Simulation summary

Task: estimate the PW91 result for a 2D sheet of Co₂AsI (remark: doubtful).
Answer: work function 4.23 eV

Task: estimate the PET-OMat-S+D3(BJ) (machine-learned potential) result for AlBN₂ in #25.
Answer: volume 11.8 Å³ per atom

Task: estimate the HSE06@PBE result for Sr₂AlSbO₆ in #225 (+1.5% uniaxial deformation along [110]).
Answer: theoretical smallest direct gap 3.518 eV

Q: What does rigid-ion Morse (force field) give for anatase-type tin dioxide in #141?
A: The volume is 13.2 Å³ per atom.
As measured, SnO2 (P42/mnm) has a volume of 11.91 Å³/atom (diffraction).